First-principles data

PBEsol gives rhombohedral ordered CdSe0.5Te0.5 (R3m) (keeping the Hg2SeTe lattice) a c44 of 12.66 GPa, a Poisson's ratio ν_H in the Hill approximation of 0.344, a longitudinal sound speed in the polycrystalline material of 3.300 km s⁻¹, a transverse sound velocity v_t of the polycrystalline aggregate of 1.611 km s⁻¹ and a Debye temperature from elastic wave velocities of 170.1 K.

PBEsol gives triclinic ordered RbKAgAs0.5P0.5 (P1) (P1-ordered, unlike-pair fraction 67%) a ΔH_f of -0.3 eV per atom.

PET-OMAD-S (machine-learned potential) predicts that tetragonal HfV2N (P4/nmm) (remark: without LO-TO splitting) has an ω_max(Γ) of 537 cm^-1.

HSE06 gives tetragonal ordered Sn0.25Ge0.5Si0.25C (I-42m) a V/N of 12 Å3/atom.

LDA+U gives PuI3 (P63/m) a total magnetic moment per atom of 1.2 μB per atom.

HSE06 gives monoclinic LiAuH2S2 (Pm) a calculated minimum direct band gap of 1.778 eV.

DD-RSH-CAM predicts that orthorhombic ordered Mg0.5Hg0.5S (Pmc21) has a calculated band-gap energy of 2.6 eV.

rev-vdW-DF2 gives monoclinic Hf2TiSe6 (C2/m) (uniaxially strained by -0.5% along [010]) a V/N of 24 Å3/atom.

HSE06+D3(BJ) predicts that monoclinic C2H8N4O3 (P21/c) (pressure: 0.5 GPa) (remark: doubtful) has a hole effective mass (harmonic mean over directions) of 5.377 m₀.

r²SCAN gives tetragonal GaAsS4 (I-4) (keeping the InAsS4 lattice) an isotropic shear modulus μ (Hill approximation) of 13.50 GPa, a Hill Young's modulus E_H of 31.11 GPa, a c11 of 31.36 GPa, a c12 of -4.29 GPa and a c13 of 14.18 GPa.

HSE12 predicts that orthorhombic AgSbTe2 (Cmmm) has a N(E) within ~0.2 eV of E_F of 0.228 states/eV per atom and a mean Fermi velocity ⟨v_F⟩ of 9.551 10⁵ m/s.

PET-OMat-S+D3(BJ) (machine-learned potential) predicts that La2PbI2 (R-3m) (-1% biaxial strain in the (001) plane) has an elastic strain energy of 0.775 meV atom⁻¹ and a half-trace of the in-plane stress tensor (compression negative) of -0.321 GPa.

r²SCAN gives PbCd4Se5 (Imm2) an electron effective mass of 0.65 m₀.

PET-OMAD-S (machine-learned potential) predicts that Y2ScGaN4 (Cmmm) (on the lattice of Y2ScInN4) has a compression modulus of 140 GPa.

PBEsol+DMFT predicts that trigonal CoAuCuBi3 (P-3m1) has a highest long-lived on-site d-electron moment in the paramagnetic (PM) phase of 0.345 μ_B, a maximum short-time (τ = 0) d-shell moment of 1.421 μ_B and a m*/m_band of 1.362.

PET-OMat-S (machine-learned potential) gives tetragonal Ta4Re (I4/m) (remark: without LO-TO splitting) an ω_max(Γ) of 176 cm^-1.

SevenNet-0 (machine-learned potential) gives RbNa2Au3BiAs (R3m) (remark: doubtful: it relaxed to a cell whose proportions differ from the given one's by over 8%) a c44 of 7.48 GPa, a Poisson's ratio ν_H in the Hill approximation of 0.327, a longitudinal sound speed in the polycrystalline material of 1.850 km s⁻¹, a transverse sound velocity v_t of the polycrystalline aggregate of 0.938 km s⁻¹ and a Debye temperature from elastic wave velocities of 102.9 K.

PBEsol predicts that orthorhombic Cs2K4I5Br (Amm2) has an electron effective mass of 0.35 m₀.

HSE06 predicts that hexagonal SrAuP (P-6m2) (remark: doubtful: it includes the strain energy of another functional's geometry) has a ΔH_f of -1.0 eV per atom.

LDA gives rhombohedral Mg3IrO6 (R-3) (+2% biaxial (0001) strain at constant perpendicular cell length) a N(E) within ~0.4 eV of E_F of 0.625 states/eV per atom.

LAK gives rhombohedral Tl3AsS3 (R3m) (ε_biax = -0.8% in the (0001) plane) a V/N of 30 Å3/atom. In experiments on unstrained Tl3AsS3 (R3m), the volume is 26.41 Å³/atom (diffraction).

B1WC predicts that triclinic AgGaSO (P1) (P1-ordered, unlike-pair fraction 55%) (remark: doubtful: a label or description may not fit the structure that was computed) has a median ħω of optical transitions of 7.224 eV.

HSE06 gives orthorhombic ordered In0.2Ga0.8P0.6Sb0.4 (Imm2) (uniaxially strained by +0.8% along [001]) a calculated minimum direct band gap of 0.753 eV, an elastic strain energy of 0.362 meV atom⁻¹ and a uniaxial stress (tension positive) of 0.643 GPa.

r²SCAN predicts that monoclinic C26H12Br4FeO2S12 (C2/c) (ε_biax = -2% in the (001) plane) has a total magnetic moment per atom of 0.1 μB per atom.